DFT results

Compound & Symmetry & System & experimental value & Functional & Remark & Result \\
\hline
YInGa$_{2}$O$_{6}$ & No. 164 & - & - & HSEsol & - & computed smallest direct gap 3.785 eV \\
B1 ScSb & - & - & - & revPBE & - & density of states within about 0.2 eV of the Fermi level 0.179 states/eV per atom; mean Fermi velocity 6.403 10⁵ m/s \\
Ga$_{2}$AlPAs$_{2}$ & No. 156 & - & - & DFT-PBE & doubtful & mean electronic relative permittivity 11.53 \\
ZrPtGe & No. 216 & - & - & LDA (VWN) & - & hole mass (harmonic mean over directions) 0.385 m_e \\
NiCu$_{4}$ & No. 166 & - & - & MEAM (force field) & - & elastic constant C44 48.95 GPa; Poisson's ratio (Hill average) 0.328; longitudinal speed of sound in a polycrystal 5.054 km/s; transverse speed of sound in a polycrystal 2.557 km/s; elastic Debye temperature 376.8 K \\
ε-FeSi & No. 198 & uniaxial strain ∥ [111]: -3% & unstrained FeSi (cubic B20, P213): highest zone-centre phonon = 436 cm⁻¹ (Raman scattering) & DFT-PBEsol & without LO-TO splitting & top optical phonon 510 cm⁻¹ \\
TiTe$_{2}$ & No. 205 & - & - & DFT-PBEsol & - & density of states within about 0.4 eV of the Fermi level 1.295 states/eV per atom; spin polarisation near the Fermi level 14.30 %; largest spin moment on one atom 0.191 μB \\
Hf$_{3}$TiSSe$_{7}$ & - & sheet, +2% in-plane biaxial strain & - & DFT-PBEsol & - & mean distance to the nearest neighbour 2.595 Å; height between the outermost atoms 3.179 Å; shortest distance from Hf to its first shell of neighbours 2.532 Å; longest distance from Hf to its first shell of neighbours 2.690 Å \\
CdZnTe$_{2}$ & No. 156 & (0001) biaxial strain, ε = -3% & - & DFT-PBEsol & without LO-TO splitting & top optical phonon 183 cm⁻¹ \\
In$_{2}$GaTlSb$_{4}$ & No. 6 & - & - & DFT-PBE & - & computed band gap 0.00 eV \\
MgSn$_{2}$GeO$_{4}$ & No. 8 & 1 GPa & - & rev-vdW-DF2 & - & hole mass (harmonic mean over directions) 2.254 m_e \\
EuZrS$_{2}$F$_{2}$ & No. 99 & - & - & DFT-PBEsol & - & lattice constant a 3.660 Å; lattice constant c 6.883 Å; density 6.220 g/cm³; mean distance to the nearest neighbour 2.486 Å \\
akimotoite (MgSiO$_{3}$) & No. 148 & - & MgSiO3 (enstatite, Pbca): band gap = 8.8 eV (300 K, normal-incidence specular reflectance) & HSE06+D3(BJ) & - & computed band gap 8.02 eV \\
BaPbSn$_{2}$O$_{6}$ & No. 123 & - & - & LDA+U & doubtful & hole mass (harmonic mean over directions) 1.401 m_e \\
ZrNbB$_{4}$ & No. 191 & at the lattice parameters of TiNbB$_{4}$ & - & DFT (r2SCAN) & - & density of states within about 0.2 eV of the Fermi level 0.194 states/eV per atom; shear modulus (Hill average) 294.1 GPa; Young's modulus (Hill average) 702.0 GPa; elastic constant C11 761.7 GPa; elastic constant C12 148.3 GPa; elastic constant C13 245.5 GPa \\
FePt$_{6}$Si & No. 123 & - & - & RPBE & - & density of states within about 0.4 eV of the Fermi level 0.734 states/eV per atom; largest spin moment on one atom 3.270 μB \\